r²SCAN run on Pt2PdFe (P4/mmm, tetragonal) finished: magnetic moment = 1.2 μB/atom
GGA-PBEsol run on Ag3CaSr2 (P4/mmm, tetragonal) finished: resistivity at 300 K = 18 μΩ cm
r²SCAN run on AlPdTe4 (C2/m, monoclinic) finished: lowest optical phonon at the zone centre (negative if imaginary) = 66.30 cm⁻¹
PET-OMat-S+D3(BJ) (machine-learned potential) run on CdI2-type SnSe2 finished: lowest optical phonon at the zone centre (negative if imaginary) = 118.5 cm⁻¹, mean lattice thermal conductivity at 300 K = 5.867 W/(m K), lattice thermal conductivity across the c axis at 300 K = 8.337 W/(m K), lattice thermal conductivity along the c axis at 300 K = 0.927 W/(m K), mean lattice thermal conductivity at 300 K with a single isotope of each element = 5.970 W/(m K) [experiment: thermal conductivity = 6.9 W/(m K) (single crystal, in the basal plane, 300 K, laser flash), thermal conductivity = 0.9 W/(m K) (single crystal, along c, 300 K, laser flash)]
r²SCAN+rVV10 run on PbZrBa2O6 (I4/m, tetragonal) finished: electron effective mass = 0.38 m_e
GGA-PBEsol run on BiNa2Cs (Fm-3m, cubic) (remark: doubtful: the gap is so narrow that the bands may be crossed or inverted) finished: calculated band gap = 0.1 eV
rVV10 run on Au2P2Se3O (Cm, monoclinic) finished: volume = 23 Å³/atom
vdW-DF3-opt2 run on PtS2Cl2 (C2/m), +2.4% uniaxial strain along [010] finished: energy relative to the unstrained cell = 3.515 meV/atom, uniaxial stress, positive in tension = 2.400 GPa
GGA-PBEsol run on Sn6SiC (P3m1), +1.5% biaxial strain in the (0001) plane finished: volume = 28 Å³/atom
r²SCAN run on ordered AgI0.75Br0.25 (I-42m, tetragonal) finished: density = 5.410 g/cm³, mean distance to the nearest neighbour = 2.774 Å, lattice constant a = 6.496 Å, lattice constant c = 12.98 Å, mean distance from the I site to its 4 nearest neighbours = 2.838 Å
HSE run on In5As3S2O (Pmm2, orthorhombic) (remark: doubtful: it includes the strain energy of another functional's geometry) finished: energy of mixing from In5As3S3 and In5As3O3 in the Pmm2 structure = -9.622 meV/atom
MACE-MPA-0 (machine-learned potential) run on NbCsO3 (R3m, rhombohedral) finished: volume = 16 Å³/atom [experiment: NbCsO3 (P21/c): volume = 18.67 Å³/atom (diffraction)]